Hf2PtNiGe2 (space group R3m) | TPSS | volume per atom 18 Å3/atom
Na4BrCl3 (space group Pm-3m, No. 221) | DFT (LDA) | volume per atom 21 Å3/atom
Cs2La2ZnCdTe6 (space group Amm2) | PET-OMat-S+D3(BJ) (machine-learned potential) | volume per atom 38 Å3/atom
VRh3 (space group Pm-3m, No. 221) | OFR2 | volume per atom 13 Å3/atom; vs measured: volume 13.66 Å³/atom (diffraction)